Computed values

In3Ga2P4As (R3m, rhombohedral), +0.75% axial strain in the [0001] direction; SevenNet-0 (machine-learned potential); strain energy Es 0.333 meV/atom; σ (uniaxial, tension positive) 0.568 GPa
MoReS2Te2 (P-6m2, hexagonal); PBE+D3(BJ); V/N 19.8 Å3/atom
KGeAsCl2 (P-6m2), at 3 GPa; GGA-PBE; (V − V0)/V0 -9.290 %
hexagonal close-packed Al, ε_biax = -0.5% in the (0001) plane; GGA-PBEsol; average DOS within approximately ±0.2 eV of the Fermi level 0.422 states/eV per atom; average electron speed at the Fermi level 14.69 10⁵ m/s
HfSnS2Se2, 2D sheet, in-plane strain: -1.5%, biaxial; GGA-PBE (remark: doubtful); work function φ 5.90 eV
fluorite TiO2; GGA-PBE; ΔHf -2.75 eV atom⁻¹; vs observed: TiO2 (P42/mnm): formation enthalpy -943.9 kJ/mol (298 K, CODATA review of thermochemical data)
CdZnGa4O8 (F-43m, cubic); GGA-PBEsol; G_VRH 64.49 GPa; Hill-averaged Young's modulus 172.6 GPa; elastic constant C11 229.7 GPa; elastic constant C12 152.2 GPa; elastic constant C44 90.67 GPa
AlGaO3 (R-3, rhombohedral), +3% (0001) biaxial strain, out-of-plane dimension fixed; DFT-LDA; harmonic mean of the directional hole effective masses 1.570 m₀
HfTaO4 (P-4m2, tetragonal); SevenNet-0 (machine-learned potential); lowest Γ-point phonon frequency excluding acoustic modes (imaginary reported as negative) 77.19 cm-1
bcc Cr; r²SCAN (remark: doubtful); V/N 11.2 Å3/atom; vs observed: volume 11.99 Å³/atom (diffraction)
MgCr2O4 (Cmc21, orthorhombic), -1% axial strain in the [001] direction; GGA-PBE; magnetic moment per atom 0.00 μB per atom
CoNiSi4 (P4/mmm, tetragonal), ε_biax = -1% in the (001) plane; GFN1-xTB (tight binding) (remark: without LO-TO splitting); top zone-centre optical mode 363 cm-1
CsKCl2 (Cmcm, orthorhombic), constrained to the CsAgCl2 lattice; GGA-PBEsol; calculated band gap 4.72 eV
InN (P-6m2, hexagonal), WC-type starting geometry; GFN1-xTB (tight binding); E − EWZ 391.1 meV/atom
Ru4Mo3 (R-3m, rhombohedral), constrained to the Ru4Co3 lattice; GGA-PBE; average DOS within approximately ±0.2 eV of the Fermi level 1.009 states/eV per atom
ZrCrN2 (P-6, hexagonal); SevenNet-l3i5 (machine-learned potential); V/N 11.0 Å3/atom